When AlB5N6 (space group P-62m) (+4.5% biaxial strain in the (0001) plane) is calculated with GFN1-xTB (tight binding), the volume is 11.0 Å³/atom. When SnTiN2 (space group R-3m) is calculated with PBE, the lattice constant a is 3.128 Å, the lattice constant c is 17.70 Å, the density is 6.464 g/cm³ and the mean distance to the nearest neighbour is 2.233 Å. We ran AM05 on rock-salt ZrC (space group Fm-3m) and found that its elastic constant C44 is 155.4 GPa, its Poisson's ratio (Hill average) is 0.208, its longitudinal speed of sound in a polycrystal is 8.299 km/s, its transverse speed of sound in a polycrystal is 5.037 km/s and its elastic Debye temperature is 710.3 K. Measurements on ZrC (Fm-3m) find a C44 of 160 GPa (roughly, at room temperature, from phonon dispersion curves), a Poisson's ratio of 0.2 (single crystal, 298 K), a longitudinal speed of sound of 8.24 km/s (298 K) and a Debye temperature of 690 K (NaCl type, from elastic constants). When Hg₃PtSe₃Te (space group P4/mmm) (lattice parameters set to PtPb₃Se₃Te values) is calculated with r2SCAN (remark: doubtful), the density of states within about 0.2 eV of the Fermi level is 0.596 states/eV per atom. When Sc2InN3 (space group I4/mmm) (-0.75% uniaxial strain along [110]) is calculated with r2SCAN, the mean transverse strain is 0.202 %. When vacancy-ordered double perovskite cesium hexachlorostannate(IV) is calculated with PBEsol, the density is 3.579 g/cm³, the mean distance to the nearest neighbour is 2.720 Å, the lattice constant a is 10.35 Å and the mean distance from the Sn site to its 6 nearest neighbours is 2.451 Å. Experiment gives Cs2SnCl6 (Fm-3m) a = 10.355 Å (powder, diffraction). We ran r2SCAN on SnSi5 (space group P3m1) (on the lattice of GeSi5) and found that its bulk modulus is 116 GPa. When Sr2HfPbO6 (space group Fm-3m) is calculated with mBJ, the computed band gap is 3.92 eV. When HfBaN₂ (space group R3m) (-1.2% isotropic strain within the (0001) plane) is calculated with PBEsol (remark: without LO-TO splitting), the highest zone-center phonon is 790 cm-1. We ran MACE-MPA-0 (machine-learned potential) on ordered Sn₀.₅Ge₀.₅ (space group P6₃mc) and found that its volume is 28.6 Å³/atom. We ran HSE06@PBE on ZnCa₂N₂ (space group I4/mmm) (+2.4% strain along [110], no Poisson relaxation) and found that its computed smallest direct gap is 1.953 eV. Experimentally, unstrained ZnCa2N2 (crystalline ZnCa2N2, I4/mmm) has a smallest direct gap of 1.9 eV (powder). We ran SevenNet-l3i5 (machine-learned potential) on GaIn₄SbAs₄ (space group I4mm) (remark: without LO-TO splitting) and found that its highest zone-center phonon is 187 cm-1. When caesium cadmium bromide (space group Pm3̄m) (lattice parameters set to CsPbBr₃ values) is calculated with HSE06@PBE, the computed band gap is 1.32 eV. When unstrained CsCdBr3 (P63/mmc) is measured, the optical gap is 4.1 eV (experimental value quoted from earlier work). When ordered HgSe₀.₂₅Te₀.₇₅ (space group R3m) is calculated with Stillinger-Weber (force field), the volume is 32.2 Å³/atom. When HfWO5 (space group Pm) is calculated with PBEsol, the lattice constant a is 3.879 Å, the lattice constant b is 3.792 Å, the lattice constant c is 6.545 Å, the density is 7.717 g/cm³, the mean distance to the nearest neighbour is 1.894 Å and the β of the conventional cell is 98.64 °. When WMoS₂Se₂ (space group P6̄m2) (+0.75% isotropic strain within the (0001) plane) is calculated with PBE+D3(BJ), the lattice constant a is 3.235 Å, the lattice constant c is 12.42 Å, the density is 7.404 g/cm³, the mean distance to the nearest neighbour is 2.472 Å, the shortest distance from Mo to its first shell of neighbours is 2.519 Å and the longest distance from Mo to its first shell of neighbours is 2.519 Å.